HISS gives orthorhombic Pt5Mg (Cmmm) a mean atomic volume of 15 A^3/atom.
DFT (r2SCAN) gives hexagonal Ba3B2Ti3O12 (P-62m) (+1.6% biaxial strain in the (0001) plane) a mean atomic volume of 13 A^3/atom. Experimentally, unstrained Ba3B2Ti3O12 (P-62m) has a volume of 13.03 Å³/atom (diffraction).